formula; space group; system; experiment; method; volume [Å³ per atom]
ordered CdSe0.75Te0.25; No. 8; -; -; LAK; 32.2
Sn2Si2Ge3C; Cm; +1.5% biaxial strain in the (100) plane; -; GGA-PBE; 22.6
Nb2C; No. 164; -; -; r²SCAN; 14.1
SC16 GaAs; -; -; GaAs (F-43m): volume 22.59 Å³/atom (diffraction); GGA-PBE; 22.1
LiMg; No. 166; -; -; GGA-PBE; 21.1
ordered Mg0.75Zn0.25O; No. 166; +0.5% uniaxial deformation along [0001]; -; GGA-PBE; 9.8
Hf2GeSiO8; No. 119; -; -; SevenNet-l3i5+D3(BJ) (machine-learned potential); 11.3
RbHgF3; Pm-3m; -; volume 17.86 Å³/atom (diffraction); CHGNet 0.3.0 (machine-learned potential); 19.7
SiC; No. 4; -; SiC (R3m): volume 10.34 Å³/atom (diffraction); DFT-LDA; 10.3
ordered Sc0.5Al0.5N; No. 166; -; -; SevenNet-0 (machine-learned potential); 10.0
AlB5P6; Amm2; at 2 GPa; -; PBE+D3(BJ); 15.4
HfO2; P42/nmc; +1.5% biaxial strain in the (110) plane; unstrained HfO2 (P21/c): volume 11.53 Å³/atom (diffraction); GGA-PBE; 11.5
In2AlAs3; No. 156; -; -; GGA-PBEsol; 26.3
ordered Si0.25Ge0.75; No. 186; -; -; GGA-PBE; 22.8
AgCuN; No. 64; -; -; GGA-PBEsol; 13.2
monoclinic ZrO2; -; -0.75% uniaxial deformation along [010]; unstrained ZrO2 (P21/c): volume 11.70 Å³/atom (diffraction); rigid-ion Morse (force field); 11.8